Calculated properties

At the r²SCAN level, tetragonal Ca5Si3 (103) (No. 140) shows a surface energy of 0.92 J/m2.

According to r²SCAN, tetragonal PdTi3O (No. 140) has a density of 6.46 g/cm³, an energy above competing phases of 19 meV/atom, a cohesive energy of 5.60 eV/atom and a states at Fermi level of 0.65 per eV per atom.

According to r²SCAN, tetragonal ZrMgN2 (No. 141) has an energy of formation of -1.61 eV/atom.

At the r²SCAN level, monoclinic Rh2PaY (No. 11) shows a shear modulus of 24 GPa and a Young's modulus of 68 GPa.

At the LDA level, tetragonal Y3Si2 (No. 127) shows an energy of formation of -0.79 eV/atom.

According to r²SCAN+rVV10, Hg2CdTe2S (P3m1) has a volume of 31.4 Å³/atom.

At the PBEsol ΔSCF, scaled to measurement level, monoclinic barium magnesium diphosphate (No. 14) shows an estimated energy of Ce³⁺'s lowest 4f-5d absorption of 4.51 eV.

According to r²SCAN, rhombohedral Ru3MnCu3CaO12 (10-11) (No. 148) (remark: on the first side of (10−11), O next to Mn, H to Cu and O) has a barrier to splitting adsorbed H2O in r2SCAN of 0.04 eV and a transition-state energy for splitting H2O in r2SCAN of -0.91 eV.

At the r²SCAN level, the (221) surface of Y2MgNi2 (P4/mbm) (no spin) shows a surface energy of 1.28 J/m2.

At the r²SCAN level, ZrTa2N (Cmmm) shows a computed band gap of 0.00 eV.

According to r²SCAN+rVV10, the (100) surface of Tl2HgSiSe4 (I-42m) has a surface energy of 0.31 J/m2.

At the an optimally tuned hybrid (PBE-based) level, chalcopyrite copper thiogallate (No. 122) shows a tuned share of exact exchange at short range of 24.9 % and a spread of the Wannier function that it's tuned on of 3.31 Å².

According to r²SCAN+rVV10, trigonal AlTlS (No. 157) has an energy of formation of -0.45 eV/atom.

At the r²SCAN+rVV10 level, C6H9AsO6 (R3c) shows a depth of the self-trapped hole's level of 1.89 eV and a hole self-trapping energy of 0.69 eV.

According to the study of doping limits (r²SCAN, against HSE06's band edges), hexagonal digallium trisulfide has a n-type doping limit below the conduction-band bottom of 0.20 eV and a p-type doping limit above the valence-band top of 0.26 eV.

According to optB86b-vdW, tetragonal Ta5Se2 (No. 139) has an energy of formation of -0.40 eV/atom.